Calculated properties

When RbAgHfSe3(131) (space group Cmcm) is calculated with DFT-r2SCAN, the surface energy σ is 0.3 J/m^2.
When anti-CdI2-type Ta2C is calculated with DFT-r2SCAN, the r2SCAN plasma frequency is 3.85 eV, the line resistivity at 8 nm linewidth and 300 K (square cross-section, r2SCAN) is 38.4 μΩ-cm, the r2SCAN electron-phonon resistivity at 77 K in the Ziman approximation is 1.83 μΩ-cm, the Drude relaxation time at 300 K (r2SCAN) is 23.8 fs, the phonon-limited (1/ρ)(dρ/dT) at T = 300 K from r2SCAN is 0.408 % per K and the maximum-to-minimum directional resistivity ratio is 1.26.
We ran DFT-r2SCAN on TaPd2 (space group Immm) and found that its volume per atom is 16 Å3/atom. Experiment gives it a volume of 15.36 Å³/atom (diffraction).
When La2Bi4O9(100) (space group C2) is calculated with r2SCAN+rVV10, the IP is 4.3 eV.
We ran DFT-r2SCAN on AgGaGe2Se6 (space group Cc) and found that its ΔEf is -0.4 eV/atom.
When CdAlSbS (space group R3m) is calculated with AMSET without the carriers' screening of phonons (r2SCAN's bands fitted to HSE06's, with spin-orbit coupling), the POP share of the total hole scattering rate at 300 K (pure crystal) is 93 %, the p-type power factor anisotropy at 300 K (AMSET, best-axis peak over worst-axis value at the same doping) is 16.3, the AMSET best-axis power factor S²σ at optimal hole doping at 300 K is 7.7 μW/(cm K²), the p-type conductivity at p = 10¹⁹ cm⁻³ and 300 K (AMSET) is 150 S/cm and the μh (p = 10¹⁹ cm⁻³, 300 K, AMSET) is 94 cm² V⁻¹ s⁻¹.
When HoTiFe8Co3(100) (space group Imm2) is calculated with DFT-r2SCAN, the surface energy σ is 2.2 J/m^2.
When ZnAlPSe (space group R3m) is calculated with DFT-HSE06, the calculated band gap Eg is 2.9 eV.
When NaCa3RuO6 (space group R-3c) is calculated with DFT-r2SCAN, the ΔEf is -2.5 eV/atom.
We ran BSE on r2SCAN on ZnAlON (space group Pca2_1) and found that its N K-edge linear dichroism is 1.06 Mb and its redshift of the first nitrogen K-edge peak from the conduction band onset by the Bethe-Salpeter equation is -3.1 eV.
We ran r2SCAN+rVV10 on CsLaCdTe3 (space group Cmcm) and found that its bulk elastic modulus is 20 GPa.
When ZnBe2Se3 (space group Cc) is calculated with Boltzmann equation in r2SCAN, the relative coherence contribution to the lattice thermal conductivity at 300 K (BTE, r2SCAN) is 0.63 %, the max/min LTC anisotropy at 300 K (DFT-r2SCAN + BTE) is 1.16, the minimum principal component of κph(300 K) from the BTE at the r²SCAN level is 17.58 W m-1 K-1, the average relative linewidth ⟨Γ/ω⟩ at 300 K from the r2SCAN phonon Boltzmann equation is 0.55 % and the BTE-calculated mean phonon thermal conductivity κph at 300 K using the r²SCAN functional is 19.31 W m-1 K-1.
When CaO2 (space group I4/mmm) is calculated with DFT-r2SCAN, the density is 3.33 g/cm3, the energy above the convex hull of competing phases is 80 meV/atom and the crystal binding energy relative to isolated atoms is 4.67 eV/atom. In the lab, it shows a density of 3.23 g/cm³.
We ran strained cells' stresses (r2SCAN+D4) on Sb4Te3S3 (space group R3m) and found that its longitudinal elastic constant supplied to AMSET is 53 GPa.
We ran HSE06, with r2SCAN's spin-orbit correction on Cu2ZrSe3 (space group C2/m) and found that its calculated photodiode Eg is 0.96 eV.
We ran at 2090 nm, r2SCAN carried to HSE06's gap by Miller's rule on ScAlCO (space group P63mc) (wavelength: 2090) and found that its maximum phase-matched effective nonlinear coefficient at 2090 nm is 5.24 pm/V, its nonlinear optical figure of merit d²/n³ for phase matching at 2090 nm is 1.55 pm²/V², its orientationally averaged second-order non-linear coefficient d for a 2090 nm pump is 12.27 pm/V and its largest second-harmonic d coefficient for all-parallel polarisations at a fundamental wavelength of 2090 nm is 21.37 pm/V.